1. In2Ga3As2Sb3 (Imm2), (100) surface, 8.6 Å film: r2SCAN valence band maximum below the vacuum level 4.75 eV
2. Fe2Ni7(0001) surface (P-31m), film thickness 6.0 Å: HSE06 (remark: doubtful: the cells may be in different spin or electronic states, so their differences needn't come from the stated change) D(E) averaged from about 0.2 eV below to about 0.2 eV above EF 0.327 states/eV per atom, spin polarization P close to the Fermi level -19.82 %
3. LaYRh4Si4 (P4/mmm), neutral Rh-on-La antisite, 40-atom cell, from the pure elements: r2SCAN-L (remark: doubtful: it includes the strain energy of another functional's geometry) formation energy 2.79 eV
4. Al2AsBP2(100) surface (I-4m2), film thickness 5.5 Å: mBEEF (remark: doubtful) E_vac − EF 5.54 eV
5. WMo3C4 (Pmn21), (100) surface, 7.2 Å film: r2SCAN (remark: doubtful: the k-mesh, or the interpolation on it, may be too coarse) D(E) averaged from about 0.2 eV below to about 0.2 eV above EF 0.365 states/eV per atom
6. dichromium boride(010) surface (Fddd), film thickness 7.3 Å: HSE06 E_vac − EF 3.85 eV [experiment: Cr2B (Fddd): work function = 2.46 eV (extrapolated to 0 K from linear high-temperature dependence)]
7. C5Hf2MoTi2 (R-3m), scandium dopant on a hafnium site (Sc_Hf), 1/8 substitution: HSE06 (remark: doubtful: it includes the strain energy of another functional's geometry) substitutional energy 0.46 eV
8. TaMoSi (P-62m), (10-10) surface, 6.0 Å film: r2SCAN+SOC (remark: doubtful: it includes the strain energy of another functional's geometry) surface energy 2.90 J m-2
9. Au2BaLaZn2 (P-3m1): r2SCAN lattice parameter a 4.628 Å, lattice constant c 8.319 Å
10. La2Pd2SiAs (P-6m2), (11-20) surface, 4.3 Å film: PET-OMAD-S (machine-learned potential) surface energy 1.18 J m-2
11. Cu4Hf2SSe5 (Pm): PET-MAD-S 1.6 (machine-learned potential) bulk modulus K 42 GPa
12. Al3NiY(010) surface (Pnma), film thickness 8.0 Å: r2SCAN D(E) averaged from about 0.2 eV below to about 0.2 eV above EF 0.516 states/eV per atom
13. Mg2Pb2Se3Te (P1), (010) surface, 4.2 Å film: LDA electron affinity (EA) 3.34 eV
14. Ni9Sb2Ti (P4/mmm), neutral missing nickel atom (V_Ni) (site 4 of 4), 48-atom cell, chemical potentials of the pure elements: N12 (remark: doubtful: it includes the strain energy of another functional's geometry) formation energy 1.69 eV
15. dicalcium cuprate (Immm), tellurium dopant on a copper site (Te_Cu), 1/5 substitution: LDA D(E) averaged from about 0.4 eV below to about 0.4 eV above EF 0.162 states/eV per atom
16. AlCo5(10-10) surface (P-62m), film thickness 3.7 Å: EAM (force field) surface energy 2.29 J m-2
17. Au3NaTe4Zr (P-43m): DD-PBE0 calculated largest energy gap near the Fermi level 1.265 eV, calculated energy separation between the highest filled and lowest empty states 1.265 eV
18. ordered In0.75Al0.25Sb (I-42m), mercury dopant on an indium site (Hg_In) (site 2 of 2), 1/12 substitution: HSE06 substitutional energy 1.08 eV
19. Al4As6Ga3Sb (Imm2): r2SCAN lattice parameter a 4.065 Å, lattice parameter b 4.066 Å, lattice constant c 40.11 Å
20. indium monoxide (I4/mmm): SG4 bulk modulus K 91 GPa
21. Hf3MoFe8 (Cm): BEEF-vdW D(E) averaged from about 0.4 eV below to about 0.4 eV above EF 1.135 states/eV per atom, spin polarization P close to the Fermi level -8.28 %, maximum site-projected spin moment 1.730 μB
22. Al5As2Sb3 (R3m), (11-20) surface, 4.2 Å film: r2SCAN electron affinity (EA) 3.66 eV
23. Mg2Sr3 (P4/mmm): PET-OMAD-S (machine-learned potential) C44 15.89 GPa, Poisson's ratio (Hill) 0.236, polycrystalline longitudinal sound velocity 3.397 km s⁻¹, polycrystalline transverse sound velocity 1.996 km s⁻¹, Debye temperature (elastic) 194.9 K
24. Co4Fe3, (001) slab, approximately 10 Å thick, {100} in cubic notation: r2SCAN D(E) averaged from about 0.2 eV below to about 0.2 eV above EF 0.459 states/eV per atom, spin polarization P close to the Fermi level -38.67 %, maximum site-projected spin moment 2.991 μB
25. Sr3Mg2Au4Ga2 (P-3m1), neutral Sr vacancy (next to 6 Au and 6 Ga), 44-atom cell: r2SCAN D(E) averaged from about 0.4 eV below to about 0.4 eV above EF 0.495 states/eV per atom
26. CdCl6KSb(11-20) surface (P312), film thickness 10.3 Å: N12-SX electron affinity (EA) 3.22 eV
27. NbRu2V (P4/mmm): r2SCAN lattice parameter a 2.929 Å, lattice constant c 6.800 Å, D_calc 9.851 g/cm^3, mean nearest-neighbour distance 2.610 Å, closest atom–atom distance 2.533 Å
28. Pd2SbTi (P4/mmm), germanium dopant on an antimony site (Ge_Sb), 1/8 substitution: PBEsol D(E) averaged from about 0.4 eV below to about 0.4 eV above EF 0.744 states/eV per atom
29. Cu2Ga3Sc3 (Cmcm), tin dopant on a gallium site (Sn_Ga) (10-fold site), 1/18 substitution: BEEF-vdW (remark: doubtful: it includes the strain energy of another functional's geometry) substitutional energy 0.27 eV
30. InNTi3(100) surface (C2/m), film thickness 17.7 Å: SCAN+rVV10 (remark: doubtful: it includes the strain energy of another functional's geometry) surface energy 1.87 J m-2
31. Co2La6Pd, (11-20) slab, ~14 Å slab cut parallel to the {10-10} planes of the hexagonal parent structure: HSEsol calculated electronic band gap 0.00 eV
32. hafnium trisulfide (P21/m), ruthenium dopant on a hafnium site (Ru_Hf), 1/8 substitution: HISS+SOC calculated largest energy gap near the Fermi level 2.564 eV, calculated energy separation between the highest filled and lowest empty states 2.564 eV [experiment: undoped HfS3 (monoclinic P2_1/m, P21/m): band gap = 2.45 eV (single crystal, UV-VIS absorption)]